Computed values

Crystal; Symmetry; Functional; Remark; Result; lab value
Ba2ThS6; P42/nmc; r2SCAN+rVV10; -; "calculated direct band gap 1.56 eV; calculated energy gap including spin-orbit interaction 1.52 eV"; band gap = 2.46 eV (optical measurement)
Ba3Sr4O7; Immm; r2SCAN; -; calculated direct band gap 2.88 eV; -
KP4N7; Pnma; r2SCAN; -; calculated direct band gap 4.53 eV; -
SrY2F8; C2/m; r2SCAN; -; calculated direct band gap 7.97 eV; -
KLu3F10; P63mc; r2SCAN; -; calculated direct band gap 7.40 eV; -
Li2GeVO5; P4/nmm; r2SCAN+U; -; calculated direct band gap 2.15 eV; -
MgTe; P42/mnm; r2SCAN+rVV10; -; "calculated direct band gap 3.06 eV; calculated energy gap including spin-orbit interaction 2.87 eV"; "MgTe (F-43m): band gap = 3.6 eV; MgTe (phase not stated): band gap = 3.6 eV"
TlHgCl3; Pnma; r2SCAN+rVV10; -; "calculated direct band gap 2.76 eV; calculated energy gap including spin-orbit interaction 2.73 eV"; band gap = 2.74 eV (single crystal, 292 K, optical absorption edge)
Ba4PdO6; R-3c; r2SCAN; -; calculated direct band gap 1.66 eV; -
SrAgSeF; P4/nmm; r2SCAN; -; calculated direct band gap 1.55 eV; -
Sc6MoO12; R-3; r2SCAN; -; calculated direct band gap 2.93 eV; -
NiPSe3; C2/m; r2SCAN+rVV10; -; calculated direct band gap 1.29 eV; optical gap = 1.2 eV
layered LiCoO2; R-3m; r2SCAN+U; -; calculated direct band gap 2.95 eV; -
Ba4InNbO8; Cmmm; r2SCAN; -; calculated direct band gap 3.75 eV; -
cubic perovskite LiBaH3; -; r2SCAN; -; calculated direct band gap 3.17 eV; -
SrVO3; P4/mbm; r2SCAN+U; -; calculated direct band gap 0.17 eV; -
MgB2C2; Pnnm; r2SCAN; -; calculated direct band gap 2.07 eV; -
CaSeO4·2H2O; C2/c; r2SCAN+rVV10; -; calculated direct band gap 4.96 eV; -
Zn3InAlO6; R3m; r2SCAN; -; calculated direct band gap 1.87 eV; -
NbVO4; P21/c; r2SCAN+U; -; calculated direct band gap 1.28 eV; -
DySCl; P21/c; r2SCAN; 4f levels left out; calculated direct band gap 3.24 eV; -
Cu2CdGeTeS3; Cm; r2SCAN; -; "calculated direct band gap 0.50 eV; calculated energy gap including spin-orbit interaction 0.49 eV"; -
Ba4O3; P-43m; r2SCAN+rVV10; -; calculated direct band gap 0.54 eV; -
Sb4Se3S3; Pmc21; r2SCAN+rVV10; -; "calculated direct band gap 1.26 eV; calculated energy gap including spin-orbit interaction 1.10 eV"; Sb4Se3S3 (alloy, Pnma): band gap = 1.33 eV (nanostructure, optical absorption)
YCuMgSe3; P21/m; r2SCAN; -; calculated direct band gap 1.00 eV; -
Mg2Ti3O8; C2/m; r2SCAN; -; calculated direct band gap 3.06 eV; -
CaSiAs2; I-42d; r2SCAN; -; calculated direct band gap 1.80 eV; -
LiSr2CoN2; P42/mnm; r2SCAN; -; calculated direct band gap 0.63 eV; -
layered alpha-LiAlO2; -; r2SCAN; -; calculated direct band gap 7.60 eV; -
CrPSeS3; C2/m; r2SCAN+rVV10; -; calculated direct band gap 1.54 eV; -
Sm3AuO6; P-1; r2SCAN; 4f levels left out; "calculated direct band gap 2.28 eV; calculated energy gap including spin-orbit interaction 2.21 eV; calculated direct gap Eg,dir with spin-orbit coupling included 2.28 eV"; -
In3VO7; Cmcm; r2SCAN; -; calculated direct band gap 1.86 eV; -